According to r2SCAN, Co2 Re1 Si1 (Fm-3m) (remark: doubtful) has a longitudinal sound velocity vl (polycrystalline) of 5.630 km/s, a shear sound speed (polycrystalline) of 2.735 km/s and a ΘD (elastic) of 398.9 K. According to PBEsol+DMFT, Al2 Cr1 Ge1 (I4/mmm) (P = 5 GPa) has a maximum dynamically screened moment of a d shell in the paramagnetic state of 1.607 μ_B and a max. instantaneous d moment of 2.419 μ_B. At the PET-OMat-S (machine-learned potential) level, MoCoSi (Pnma) shows a shear modulus (VRH average) of 114.4 GPa, an E_VRH of 294.6 GPa, a Hill-averaged Poisson ratio of 0.288, a longitudinal sound velocity vl (polycrystalline) of 6.917 km/s, a shear sound speed (polycrystalline) of 3.773 km/s and a ΘD (elastic) of 538.3 K. According to rVV10, C5H3BrN2O2 (P1) (P = 4 GPa) (remark: doubtful) has an electron effective mass m* of 1.80 m₀. At the PET-MAD-S 1.6 (machine-learned potential) level, Pd3 Sn1 (Fm-3m) (remark: doubtful: the cell is unstable against strain in DFT) shows a C11 of 128.9 GPa, a C12 of 152.9 GPa and a C44 of 71.15 GPa. According to HSE06+BSE, mercuric tungstate (C2/c) has an Eb (lowest direct exciton) of 0.722 eV, a spectral position of the lowest-energy bright exciton of 3.396 eV and a 589 nm refractive index with excitonic contributions included of 2.312. According to r2SCAN, Ag1 Rh7 (Fm-3m) has a volume of 14.1 Å³ per atom. At the PBEsol+D3(BJ) level, rock-salt zinc monoxide (Fm-3m) shows an electron effective mass m* of 0.19 m₀. In experiments on ZnO (P63mc), the electron mass is 0.3 m_e.